Calculated properties

Rh3CuAl2 (P4/mmm) / HSE06 / wavenumber of the lowest-lying optical phonon at the Brillouin zone centre (negative if imaginary): 116.5 cm⁻¹
3R-MoSSe (R3m), +1.5% biaxial strain in the (0001) plane, other dimensions held / GW (G₀W₀@HSE06) (remark: doubtful: the step to a band edge, which was taken from another method's bands, may not hold here) / calculated bandgap energy: 1.23 eV [experiment: MoSSe (P3m1): band gap = 1.96 eV (film, 1 layer, 13 K, scanning tunnelling spectroscopy)]
BaMg7O8 (P-6m2) / rigid-ion Morse (force field) / mean atomic volume: 11.3 Å³/atom
Sc2CrN3 (I4/mmm) / SevenNet-l3i5 (machine-learned potential) (remark: not the ground state) / Voigt–Reuss–Hill shear modulus: 104.4 GPa / E_VRH: 255.7 GPa / elastic tensor component C11: 296.5 GPa / elastic tensor component C12: 91.17 GPa / elastic tensor component C13: 74.91 GPa / elastic tensor component C33: 316.3 GPa
NaZr2SbTe2 (R-3m) / PBEsol (remark: without LO-TO splitting) / highest optical phonon frequency at Γ: 217 cm⁻¹
zinc metasilicate (P-1) / MACE-MPA-0 (machine-learned potential) / bulk modulus B_0: 70 GPa [experiment: ZnSiO3 (ilmenite): bulk modulus = 216 GPa (K' assumed 4, static compression XRD)]
Zn2Mg2SeTe3 (R3m) / PBEsol / wavenumber of the lowest-lying optical phonon at the Brillouin zone centre (negative if imaginary): 28.47 cm⁻¹ / ⟨ε_∞⟩: 6.946 / directionally averaged long-wavelength refractive index: 2.636 / n_e − n_o: -0.091
MgHfZrAg (P4mm) / r2SCAN+SOC / formation energy: -0.11 eV per atom
GaAl3PAs3 (Amm2), -3% biaxial strain in the (001) plane / HSE06 / calculated bandgap energy: 1.75 eV
MgCdSc8Zr2 (I4/mmm), +1.6% biaxial strain in the (110) plane / PBEsol / mean atomic volume: 23.2 Å³/atom
Te4Sb3AsBr4 (Cm), on the lattice of Te4Sb3AsI4 / rVV10 / wavenumber of the lowest-lying optical phonon at the Brillouin zone centre (negative if imaginary): 32.19 cm⁻¹
post-perovskite CaPtO3 / PBEsol / wavenumber of the lowest-lying optical phonon at the Brillouin zone centre (negative if imaginary): 103.9 cm⁻¹ / directionally averaged lattice thermal conductivity κ_L at 300 K: 24.73 W/m·K / κ_l,avg (300 K, no isotope scattering): 25.14 W/m·K
Co2Si (Fm-3m), -2% biaxial strain in the (001) plane / r2SCAN+rVV10 / mean atomic volume: 11.6 Å³/atom [experiment: unstrained Co2Si (Pnma): volume = 10.89 Å³/atom (diffraction)]
MgAg2SiTe4 (I-42m) / PBEsol (remark: doubtful) / static dielectric constant ε_0: 11.9
Ag4Zn2Al (Cmmm) / PBEsol / wavenumber of the lowest-lying optical phonon at the Brillouin zone centre (negative if imaginary): 67.57 cm⁻¹
NbVO5 (Ama2), +3.6% biaxial strain in the (001) plane / MACE-MPA-0 (machine-learned potential) / mean atomic volume: 21.4 Å³/atom
Li4HF3 (Pm-3m), +2.25% shear strain between [110] and [001] / r2SCAN+D4 / static dielectric constant ε_0: 9.0
SrAg2P2 (I4/mmm) / LDA / formation energy: -0.50 eV per atom
In2Ga2AsP3 (Pmm2) / HSE06 / calculated minimum direct energy gap: 1.374 eV
Ti4GaSi (I422) / PBEsol / elastic tensor component C33: 275.0 GPa / elastic tensor component C44: 107.5 GPa / unscreened plasma energy averaged over polarisation directions: 3.448 eV / in-plane Drude plasma frequency: 2.936 eV / ħω_p,c: 4.293 eV / direction-averaged resistivity scaling figure of merit (ρ_0λ): 12.46 10⁻¹⁶ Ω m²
MgBi2O6 (P-31m) / HSE06 / calculated minimum direct energy gap: 1.756 eV [experiment: MgBi2O6 (P42/mnm): band gap = 1.8 eV (powder, optical band gap)]
Bi2OS2 (Ibam) / PBEsol / wavenumber of the lowest-lying optical phonon at the Brillouin zone centre (negative if imaginary): -31.84 cm⁻¹ / ⟨ε_∞⟩: 14.98 / directionally averaged long-wavelength refractive index: 3.871
RbLiAg2Te2 (P-3m1) / MACE-MPA-0 (machine-learned potential) / wavenumber of the lowest-lying optical phonon at the Brillouin zone centre (negative if imaginary): 21.86 cm⁻¹
ScAuO2 (R-3m) / HSE06 / calculated bandgap energy: 3.02 eV